DFT results

At the DFT (r2SCAN) level, ZnBe3P2N6 (space group P1) shows an average volume per atom of 8.4 Å3/atom.

According to DFT (r2SCAN), HfTa3Mn3Fe4Zn (space group P3m1) has an average volume per atom of 14.0 Å3/atom.

At the r2SCAN+rVV10 level, HfInPo (space group P4/nmm) shows an average volume per atom of 30.1 Å3/atom.

According to DFT (r2SCAN), Ti3Pd8Zn2Sn3 (space group Pm-3m) has an average volume per atom of 16.0 Å3/atom.

At the r2SCAN+rVV10 level, Nb3As4 (space group Cm) shows an average volume per atom of 18.6 Å3/atom.

At the DFT (r2SCAN) level, InIrO (space group P-4m2) shows an average volume per atom of 13.6 Å3/atom.

At the SCAN level, LiB3C3N2 (space group Pnma) shows an average volume per atom of 9.1 Å3/atom.

At the DFT (r2SCAN) level, YV6W (space group P21/m) shows an average volume per atom of 16.6 Å3/atom.

According to hybrid DFT (HSE06), KBC2O6 (space group I-42d) has an average volume per atom of 13.6 Å3/atom.

At the r2SCAN+U level, α-copper(II) orthovanadate shows an average volume per atom of 11.9 Å3/atom. Experiment gives it a volume of 11.98 Å³/atom (diffraction).

According to r2SCAN+rVV10, GeSi2Te5 (space group Cmcm) has an average volume per atom of 33.1 Å3/atom.

According to DFT (r2SCAN), Ruddlesden-Popper barium orthostannate has an average volume per atom of 16.4 Å3/atom. In the lab, Ba2SnO4 (I4/mmm) shows a volume of 16.17 Å³/atom (diffraction).

According to DFT (r2SCAN), Hf3W2Tc4Zn (space group P4/mmm) has an average volume per atom of 16.4 Å3/atom.

At the DFT (r2SCAN) level, SrCu2F6 (space group Pnma) shows an average volume per atom of 13.2 Å3/atom.

According to r2SCAN+U, Ra2Ni2O5 (space group R32) has an average volume per atom of 19.5 Å3/atom.

At the DFT (r2SCAN) level, Th2TiWN6 (space group R3) (no spin) shows an average volume per atom of 12.7 Å3/atom.